rev-vdW-DF2 run on BN in P-6m2, -1.6% biaxial strain in the (0001) plane finished: a-axis lattice constant = 2.470 Å, density ρ = 2.410 g cm⁻³, average nearest-neighbor distance = 1.426 Å, shortest B nearest-neighbour distance = 1.426 Å, largest B–ligand distance in the first coordination shell = 1.426 Å, lattice strain perpendicular to the (0001) planes = -0.088 %; vs expt.: unstrained BN (zincblende, F-43m): density 3.45 g/cm³ (experimental, not X-ray); unstrained BN (α-BN, graphite type, P-6m2): a = 2.504, c = 6.674 Å
HSE06@PBE run on LaSiGeTaO8 in I-4m2, +1.5% biaxial strain in the (100) plane finished: computed bandgap energy = 4.76 eV
MACE-MPA-0 (machine-learned potential) run on antiperovskite Sc3InC finished: average volume per atom = 18.7 Å³/atom
rev-vdW-DF2 run on hexagonal HfSi2 in P6/mmm finished: ΔEf = -0.15 eV/atom
PBE run on tetragonal HfZrO4 in P-4m2 finished: ΔEf = -3.44 eV/atom
LDA run on orthorhombic Zr2SiAs in Pmn21 finished: computed bandgap energy = 0.00 eV
rVV10 run on Cu2HgSiO4 in P-3m1 finished: magnetic moment = 0.05 μB/atom
PBE run on rhombohedral PbTiO3 in R32 finished: CBM effective mass = 0.44 m_0
PBE run on hcp Mg in P63/mmc, ε_biax = -2% in the (0001) plane (remark: doubtful) finished: strain energy Es = 5.002 meV/atom
rSCAN run on monoclinic In4P3As in Cm, ε_biax = +0.5% in the (001) plane finished: average volume per atom = 26.5 Å³/atom
PBE run on monoclinic PbSi2 in C2/m finished: density ρ = 5.503 g cm⁻³, average nearest-neighbor distance = 2.469 Å, a-axis lattice constant = 13.87 Å, b-axis length = 4.195 Å, cell length c = 6.034 Å, β (conventional cell) = 115.1 °
HSE06 run on CdCl2 in R-3m, +1.5% biaxial strain in the (0001) plane, other dimensions held finished: computed minimum vertical band gap = 4.681 eV; vs expt.: unstrained CdCl2 (R-3m): band gap 6.4 eV (single crystal, near-normal-incidence reflectance)
CHGNet 0.3.0 (machine-learned potential) run on rhombohedral Fe3AsO7 in R3m finished: Hill shear modulus = 29.48 GPa, modulus of elasticity (Hill average) = 79.73 GPa, c11 = 117.0 GPa, c12 = 67.21 GPa, c13 = 75.56 GPa, c33 = 146.5 GPa
vdW-DF-cx run on NbVC in P3m1, +1.5% biaxial strain in the (11-20) plane finished: DOS near EF (about ±0.2 eV) = 0.539 states/eV per atom, strain energy Es = 7.733 meV/atom, average in-plane stress (tensile positive) = 6.690 GPa
PW91 run on cubic perovskite BaTiO3, ε_biax = -1.2% in the (001) plane (remark: doubtful) finished: mh* (harmonic average over directions) = 1.217 m_0
LDA run on orthorhombic Al4TeSeP2 in Fmm2, under 3 GPa finished: average volume per atom = 19.3 Å³/atom
GFN1-xTB (tight binding) run on orthorhombic Al4PAs2Sb in Pmm2, under uniaxial strain of +1% in the [001] direction finished: strain energy Es = 0.368 meV/atom, uniaxial stress (tension positive) = 0.531 GPa
HSE06@PBE run on monoclinic C2SiN4 in Cc, [010], [001] shear strain component = +2.25% (remark: doubtful: the k-points may have missed a band edge, or a crossing of bands) finished: computed bandgap energy = 2.92 eV
rev-vdW-DF2 run on GeSb2Se4, isolated sheet, biaxial strain ε∥ = +0.75% (remark: doubtful) finished: ionisation energy = 5.87 eV
WC run on Na3As-type Na3Sb, ε_biax = -1.5% in the (0001) plane finished: average volume per atom = 28.5 Å³/atom; vs expt.: unstrained Na3Sb (P63/mmc): volume 29.48 Å³/atom (diffraction)
MACE-MPA-0 (machine-learned potential) run on orthorhombic CaSrHf2O6 in Pmm2 finished: bulk modulus = 138 GPa
RPBE run on tetragonal Cs2TaNbO6 in P4/mmm finished: Hill shear modulus = 108.3 GPa, modulus of elasticity (Hill average) = 262.3 GPa, c11 = 294.0 GPa, c12 = 78.73 GPa, c13 = 79.25 GPa
PET-OMAD-S+D3(BJ) (machine-learned potential) run on trigonal TiSiC2 in P3m1, +3.6% (0001) biaxial strain, out-of-plane dimension fixed finished: strain energy Es = 37.58 meV/atom, average in-plane stress (tensile positive) = 13.63 GPa
PBEsol run on NbCo2 in Fd-3m finished: average volume per atom = 12.2 Å³/atom; vs expt.: volume 12.95 Å³/atom (diffraction)